First-principles data

When V3Nb5 (space group No. 123) is calculated with PBEsol, the calculated E_g is 0.00 eV. We ran r2SCAN+D3(BJ)-ATM+SOC on C6H6In2F2S4 (space group P-1) (at 1 GPa) (remark: doubtful) and found that its hole effective mass m_h* harmonically averaged over directions is 3.567 m_0. When SrMgAuSi2 (space group I-4m2) is calculated with r2SCAN-L, the volume is 20.5 Å^3/atom. When Cu2GeTe3 (space group No. 44) is calculated with LDA, the formation enthalpy is 0.08 eV per atom. In experiments on Cu2GeTe3 (phase not stated), the formation enthalpy is -92 kJ/mol (298 K, EMF). We ran r2SCAN on CrIr7 (space group No. 225) ((111) in-plane biaxial strain of +3%) and found that its calculated E_g is 0.00 eV. We ran r2SCAN+D3(BJ) on AgCuZn4 (space group No. 12) ((100) in-plane biaxial strain of -3%) and found that its DOS near E_F (about ±0.2 eV) is 0.191 states/eV per atom and its mean in-plane stress (negative in compression) is -3.615 GPa. We ran r2SCAN on In3GaAs2Sb2 (space group Pmm2) (-0.5% uniaxial strain along [010]) and found that its total energy per atom referenced to zero strain is 0.183 meV/atom and its tension-positive uniaxial stress is -0.372 GPa. We ran MS0 on C4H10N2O4 (space group Pccn) (+2% biaxial strain in the (010) plane, other dimensions held) and found that its calculated smallest valence-to-conduction band gap at the same k-point is 5.763 eV. When Si (space group C2/m) is calculated with GFN1-xTB (tight binding) (remark: doubtful), the electron band mass is 0.40 m_0. Experiment gives Si (Fd-3m) an electron mass of 0.26 mₑ (a conductivity mass). We ran HSE06 on Ta4ReTe10 (space group No. 8) ((001) in-plane biaxial strain of -1%) and found that its DOS near E_F (about ±0.4 eV) is 0.346 states/eV per atom. When TaCo4Al5 (space group No. 123) ((001) in-plane biaxial strain of +1%) is calculated with HISS, the DOS near E_F (about ±0.2 eV) is 0.233 states/eV per atom. We ran PBEsol on D022 TaAl3 and found that its lowest ω_opt(Γ) (< 0 if imaginary) is 162.8 cm⁻¹. When Sc2AuAl (space group No. 123) is calculated with LDA, the DOS near E_F (about ±0.2 eV) is 0.747 states/eV per atom and the ⟨v_F⟩ is 3.144 10⁵ m/s. When wurtzite AlP (space group P63mc) (-2.25% biaxial strain in the (0001) plane) is calculated with LDA, the hole effective mass m_h* harmonically averaged over directions is 0.438 m_0, the total energy per atom referenced to zero strain is 13.20 meV/atom and the mean in-plane stress (negative in compression) is -4.698 GPa. We ran PBEsol on Ga4AlAsN6 (space group No. 146) and found that its electron band mass is 0.30 m_0. We ran r2SCAN on monoclinic Pt3Si ((001) in-plane biaxial strain of -0.75%) and found that its volume is 14.8 Å^3/atom. When a two-dimensional (2D) nanosheet of GeSSe is calculated with r2SCAN, the calculated smallest valence-to-conduction band gap at the same k-point is 1.014 eV. We ran PBEsol on MgBeZn4S6 (space group No. 8) and found that its hole effective mass m_h* harmonically averaged over directions is 0.541 m_0. When Mo4Ru5Al (space group No. 123) is calculated with TM, the DOS near E_F (about ±0.2 eV) is 0.967 states/eV per atom. When K2AgCuTe2 (space group No. 187) is calculated with PBEsol, the volume is 29.6 Å^3/atom. When TiAg6Al5 (space group Cmmm) is calculated with SevenNet-0 (machine-learned potential), the volume is 16.9 Å^3/atom. When CoOF (space group P41212) (spins 90° spiral) is calculated with LDA, the magnetic moment is 0.00 μB/atom. When Nb6AlGaC2 (space group No. 38) ((010) in-plane biaxial strain of +2%) is calculated with r2SCAN, the a-axis length is 8.637 Å, the lattice parameter b is 3.196 Å, the c is 11.03 Å, the calculated density is 7.401 g/cm3, the mean distance to the closest neighbouring atom is 2.302 Å and the d_min(Nb–first shell) is 2.194 Å. When Cu2HgGeSeTe3 (space group No. 8) (+2.4% biaxial strain in (001), no Poisson relaxation) is calculated with PBEsol, the DOS near E_F (about ±0.2 eV) is 0.096 states/eV per atom, the total energy per atom referenced to zero strain is 10.64 meV/atom and the mean in-plane stress (negative in compression) is 2.608 GPa. When Hg3ZnTe4 (space group No. 38) is calculated with HSE06, the calculated E_g is 0.37 eV. We ran r2SCAN on HfZrIr2Co2Pb2 (space group No. 115) (remark: doubtful: it relaxed to a cell whose proportions differ from the given one's by over 8%) and found that its compression modulus is 169 GPa. We ran rVV10 on HfVS2Se2 (space group No. 164) and found that its magnetic moment is 0.17 μB/atom. When Ca3Al3Sn2TaO14 (space group No. 150) is calculated with MACE-MPA-0 (machine-learned potential), the second-order elastic constant C44 is 36.50 GPa, the isotropic Poisson ratio (VRH) is 0.355, the isotropic aggregate V_P is 5.371 km/s, the shear sound speed (polycrystalline) is 2.548 km/s and the θ_D from the mean sound velocity is 360.2 K. We ran MACE-MPA-0 (machine-learned potential) on Ti5TaSb2 (space group P-4m2) (remark: without LO-TO splitting) and found that its highest phonon wavenumber at q = 0 (without LO–TO splitting) is 278 cm⁻¹. When CoN (space group No. 187) is calculated with PBEsol, the DOS near E_F (about ±0.2 eV) is 1.096 states/eV per atom, the ⟨v_F⟩ is 2.349 10⁵ m/s and the energy relative to zinc blende is 438.2 meV/atom. When Ag7Pb (space group No. 225) is calculated with PET-OMat-S (machine-learned potential), the volume is 19.2 Å^3/atom. We ran Hartree-Fock on Ba2SrIn2As4 (space group No. 12) ((001) in-plane biaxial strain of +0.8%) and found that its calculated smallest valence-to-conduction band gap at the same k-point is 5.758 eV.